{"formula": "Au8MnSc2Ti", "sg": "No. 139", "xc": "r²SCAN+rVV10", "near-Fermi-level density of states (DOS, window half-width ≈ 0.4 eV) [states/eV per atom]": 0.330, "spin polarization ratio near the Fermi energy [%]": 5.96, "maximum local spin moment [μB]": 4.346}
{"formula": "AuI", "sg": "P-3m1", "expt.": "AuI (P42/ncm): volume = 32.48 Å³/atom (diffraction)", "xc": "r²SCAN+rVV10", "mean atomic volume [Å³ per atom]": 30.5}
{"formula": "CaCl4CsRb", "sg": "No. 107", "case": "ε_biax = -2.4% in the (001) plane", "xc": "r²SCAN", "static k value": 8.6}
{"formula": "1T-S2Sn", "case": "[0001], [11-20] shear strain component = +2.4%", "expt.": "unstrained S2Sn (P-3m1): smallest direct gap = 2.88 eV (optical measurement)", "xc": "DD-r²SCANH", "computed Eg (direct) [eV]": 2.988}
{"formula": "Hg2MgS3", "sg": "No. 36", "xc": "GGA-PBEsol", "remark": "doubtful", "static k value": 13.6}
{"formula": "HgCd3Te4", "sg": "I-42m", "xc": "PET-OMAD-S (machine-learned potential)", "K0 [GPa]": 40}
{"formula": "Al2Au2SSe3", "sg": "No. 6", "xc": "PET-MAD-S 1.6+D3(BJ) (machine-learned potential)", "mean atomic volume [Å³ per atom]": 24.5}
{"formula": "LaTiTaO6", "sg": "P-31c", "case": "+1% biaxial strain in the (0001) plane", "xc": "GGA-PBEsol", "E_strained − E_unstrained [meV/atom]": 2.501, "mean in-plane stress σ∥ (positive = tensile) [GPa]": 2.991}
{"formula": "GeLaPRu2", "sg": "No. 107", "case": "+2% equibiaxial strain in (001), other strain components zero", "xc": "HSE06", "near-Fermi-level density of states (DOS, window half-width ≈ 0.2 eV) [states/eV per atom]": 0.328, "E_strained − E_unstrained [meV/atom]": 16.92, "mean in-plane stress σ∥ (positive = tensile) [GPa]": 7.432}
{"formula": "scheelite CaO4W", "case": "[001], [110] shear strain component = +2.25%", "xc": "DD-r²SCANH", "computed band-gap energy [eV]": 7.02}
{"formula": "YRhH6", "sg": "R-3m", "xc": "GGA-PBEsol", "mean atomic volume [Å³ per atom]": 7.9}
{"formula": "BaGaSi", "sg": "P-6m2", "xc": "r²SCAN", "density ρ [g/cc]": 4.868, "average distance from each atom to its closest neighbor [Å]": 2.815, "cell length a [Å]": 4.233, "unit-cell edge length c [Å]": 5.169, "mean bond length between the Ga site and its 3 nearest neighbours [Å]": 2.444}